Task: estimate the r2SCAN meta-GGA result for Ni2CuAl (No. 164).
Answer: bulk modulus B_0 185 GPa

Task: estimate the RPBE result for a (010)-oriented NiGe2 surface (No. 58).
Answer: RPBE-calculated carbon adsorption energy ΔE_C* 3.55 eV, RPBE-calculated adsorption energy E_ads for CH3 0.62 eV and ΔE_C* − ΔE_CH3* from RPBE 2.93 eV

Task: estimate the r2SCAN meta-GGA result for Mg2Cu3Be (No. 212).
Answer: total magnetic moment per atom 0.00 μ_B/atom

Task: estimate the r2SCAN+rVV10 result for CaHgSn2N2 (No. 164).
Answer: formation energy -0.37 eV/atom

Task: estimate the r2SCAN meta-GGA result for Ti3B27O9N25 (No. 1).
Answer: density 2.47 g/cm3, formation energy with respect to competing phases 37 meV/atom and cohesive energy E_c 6.81 eV/atom

Measurements on Ca3Ga2Ge3O12 (Ia-3d) find a shear modulus of 71 GPa (garnet, single crystal, average from measured elastic constants, Brillouin scattering) and a Young's modulus of 186 GPa (garnet, single crystal, average from measured elastic constants, Brillouin scattering).
Q: What does GGA-PBEsol give for Ca3Ga2Ge3O12 (No. 230)?
A: The shear modulus G is 75 GPa and the Young's modulus is 191 GPa.

Q: What does HSE06 hybrid DFT give for Zn2I3F (No. 36)?
A: The calculated E_g is 3.03 eV.

Q: What does r2SCAN meta-GGA give for a (11-20)-oriented Cd3Hf5O13 surface (No. 148)?
A: The surface energy γ is 1.11 J m⁻².

Task: estimate the DD-r2SCANH with spin-orbit coupling result for LiTaTeO6 (No. 102).
Answer: calculated E_g 5.09 eV

Task: estimate the GGA-PBEsol result for a (30-31)-oriented CaRh3Zn2 surface (No. 191).
Answer: surface energy γ 1.60 J m⁻²

Q: What does HSE06+D3 give for Cd2ZnSe2S (No. 36)?
A: The total magnetic moment per atom is 0.00 μ_B/atom.

Q: What does r2SCAN meta-GGA give for ScTi5N3 (No. 12)?
A: The shear modulus G is 126 GPa and the Young's modulus is 312 GPa.

Q: What does r2SCAN meta-GGA give for La2Ac2AlN3 (I4mm)?
A: The surface energy of the most stable facet and termination is 0.66 J m⁻² and the work function of the most stable termination of the lowest-energy surface is 2.23 eV.

Task: estimate the r2SCAN+D4 result for Lu2Se3 (No. 166).
Answer: bulk modulus B_0 30 GPa

Q: What does DD-r2SCANH with spin-orbit coupling give for Ag2HgGeS4 (No. 7)?
A: The calculated E_g is 1.74 eV.

Task: estimate the r2SCAN meta-GGA result for Ti3C (No. 71).
Answer: formation energy -0.49 eV/atom

Q: What does GGA-PBEsol give for YAu3Zn2 (No. 164)?
A: The density is 12.47 g/cm3, the formation energy with respect to competing phases is 20 meV/atom and the N(E_F) is 0.40 per eV per atom.

Task: estimate the r2SCAN meta-GGA result for ScCuAl2 (P4/mmm).
Answer: density 4.23 g/cm3, cohesive energy E_c 4.13 eV/atom and N(E_F) 0.239 per eV per atom

Task: estimate the r2SCAN meta-GGA result for MnPd (No. 123) (no spin).
Answer: density 10.13 g/cm3, cohesive energy E_c 3.05 eV/atom and N(E_F) 1.589 per eV per atom

Q: What does r2SCAN meta-GGA give for CoRuTe4 (No. 14)?
A: The shear modulus G is 60 GPa and the Young's modulus is 146 GPa.

Q: What does a Pourbaix diagram (r2SCAN, with tabulated energies of ions and oxides) give for TaW2Mo2 (No. 139) (pH: 0)?
A: The Pourbaix decomposition energy at pH 0 and 0.3 V is 2.62 eV/atom, the fraction of atoms, not counting oxygen and hydrogen, that pass into solution or the gas phase at pH 0 and a potential of 0.3 V is 40 % and the Pilling–Bedworth ratio for the O-containing solids formed at pH 0 and 0.3 V is 1.9.

Q: What does r2SCAN meta-GGA give for Sm3BCN4 (No. 44)?
A: The volume per atom is 12.6 Å³/atom.

Q: What does r2SCAN meta-GGA give for a (001)-oriented NaCu4Zn5Sn2 surface (No. 127)?
A: The E_vac − E_F is 3.84 eV.

Task: estimate the HSE06 hybrid DFT result for Ga9Al7O24 (No. 146).
Answer: calculated band-gap energy (incl. SOC) 5.83 eV

Q: What does a calculation of effective masses (r2SCAN on HSE06's structure, without spin-orbit coupling) give for MgBeSi2N4 (Pc)?
A: The magnitude of the exchange splitting of the conduction band edge is 0.00 eV, the splitting between the lowest and next conduction bands at the conduction band minimum is 0.83 eV, the minimum splitting between the top two valence bands near the VBM is 0.00 eV, the smallest principal effective mass of holes is 0.98 m0, the m_h* along the heaviest direction is 2.49 m0 and the depth of the highest opposite-spin valence state below the valence band maximum is 0.00 eV.

Q: What does r2SCAN meta-GGA give for CdSb2O6 (No. 136)?
A: The density is 6.80 g/cm3, the formation energy with respect to competing phases is 48 meV/atom and the cohesive energy E_c is 4.07 eV/atom.

Q: What does r2SCAN+rVV10 give for NaCaSn3GeAs4 (No. 6)?
A: The degree of elongation of the equilibrium particle shape is 1, the ECS flatness is 1.25, the ⟨γ⟩_Wulff is 0.57 J m⁻², the formation energy ΔE_f for a 5 nm crystallite is -0.331 eV/atom and the ECS sphericity is 0.87.

Task: estimate the a learned potential, on a structure that the potential relaxed and DFT didn't result for K16Mo7O29 (No. 1).
Answer: equilibrium volume V_0 from ML force field relaxation only (no DFT relaxation) 19.08 Å³/atom, MLIP formation energy (MLIP-relaxed structure, no DFT relaxation) -2.136 eV/atom and MLP-predicted formation energy with respect to competing phases for a structure relaxed by the MLP only, without DFT 52 meV/atom

Q: What does HSE06+D3 give for Zn(HF)F2·H2O (No. 36)?
A: The calculated direct gap E_g^dir is 6.79 eV and the density is 3.08 g/cm3.

Q: What does r2SCAN with spin-orbit coupling give for W12Po2Se11S11 (No. 143)?
A: The Rashba-like share of the spin pattern at the bottom of the conduction band (r2SCAN meta-GGA) is 0.00 % and the valence-band-edge valley splitting calculated with r²SCAN is 0.000 meV.

Q: What does r2SCAN meta-GGA give for a (203)-oriented Ca2CuAlO3S surface (No. 129)?
A: The surface energy γ is 1.02 J m⁻².

Q: What does r2SCAN meta-GGA give for NiPt2 (P-3m1)?
A: The shear modulus G is 91 GPa and the Young's modulus is 242 GPa.